DFT results

aluminum overlayer separated from the (110) surface of InP by 2 planes of MgS by our DFT code (r2SCAN) → electron barrier 0.535 eV
germanium–silicon with 16% silicon content, grown at 800 °C and doped with gallium to 10^20.11 atoms/cm³ by HSE (25% exact exchange in Si, 33% in Ge) defect energies with mass action → log10 of the holes per cm³ 20.11, supersaturation -0.260 eV
monoclinic GaTe (C2/m) by r2SCAN+rVV10 → density 5.38 g/cm³, energy above competing phases -87 meV/atom, cohesive energy 3.18 eV/atom [experiment: density 5.44 g/cm³ (monoclinic)]
Nb₂CS₂ (R3̄m) by r2SCAN+rVV10 → volume 16.0 Å³/atom [experiment: volume 15.76 Å³/atom (diffraction)]
Pt₂LaSi₂(101) surface (P4/nmm) by r²SCAN → work function 2.97 eV
Pt3Ag/Ir(111) at +2% strain, 180 °C by our DFT code (PBE) → d-band centre -2.49 eV, lowest exchange energy with the second layer 0.89 eV, C-O stretch of atop CO 2055 cm⁻¹, CO coverage 0.47 ML
Ru2GaGe (P4/mmm) by r²SCAN → density 10.58 g/cm³, energy above competing phases 2 meV/atom, cohesive energy 5.12 eV/atom, states at Fermi level 0.50 per eV per atom
IrTa (P4/mmm) by PBE → volume 16.1 Å³/atom [experiment: IrTa (Pmma): volume 15.47 Å³/atom (diffraction)]
1e15 cm⁻³ doped GaP of thickness 1 µm by VASP (PBE) (remark: an upper limit) → log10 of the tunnelling current at breakdown -20 A/cm²
MgBaSi (P4/nmm) by PBE → density 3.70 g/cm³, cohesive energy 3.05 eV/atom, states at Fermi level 0.10 per eV per atom [experiment: density 3.76 g/cm³ (anti-PbFCl type, from cell volume, X-ray)]
Fe₂Gd₂I (P6̄m2), face: (0 0 1) by r2SCAN, with faces that PET-OMat relaxed and DFT didn't → formation energy of a 5 nm particle, from slabs that a learned potential alone relaxed -0.376 eV per atom
melilite-type ZnCa₂Si₂O₇ by TASK → calculated excess of the least direct gap over the band gap in TASK 0.27 eV
ZnNi₃B₂ (C2/m) by r²SCAN → volume 9.2 Å³/atom [experiment: volume 9.49 Å³/atom (293 K, diffraction)]
rock-salt sodium fluoride by r²SCAN → density 2.88 g/cm³, energy above competing phases -639 meV/atom, cohesive energy 3.93 eV/atom [experiment: density 2.79 g/cm³ (293 K), cohesive energy 761 kJ/mol, or 3.94 eV per atom (heats of formation)]
Mg₂YSi₂ (P4/mmm) by LDA → volume 19.1 Å³/atom
K3TmV2O8 (P-3m1) by r²SCAN → depth of the self-trapped hole's level 1.88 eV, hole self-trapping energy 0.77 eV
HfRb₂O₃ (Pnma) by HSE06 → formation energy -2.52 eV/atom
Ca5Si3 (I4/mcm), (001) surface by r²SCAN → surface energy 0.92 J/m2
CuNi₄Y (P6₃/mmc) by r²SCAN → volume 13.4 Å³/atom
AuBaSi (P2₁3) by PBEsol → formation energy -0.66 eV/atom
Au₃Ag₂SeS₄ (C2/m) by r²SCAN → volume 22.1 Å³/atom
cubic Laves phase Pt₂Na by r2SCAN+rVV10 → formation energy -0.38 eV/atom
RbPtGe2Sb (I4mm) by r2SCAN+rVV10 → magnetic moment 0.00 μB/atom
CdTe with 50% ZnTe, doped with 10^17.3 cm⁻³ P, grown at 600 °C with anion share 0.1 by our DFT code (r2SCAN) (remark: an upper limit) → log10 of the compensating charge per cm³ 12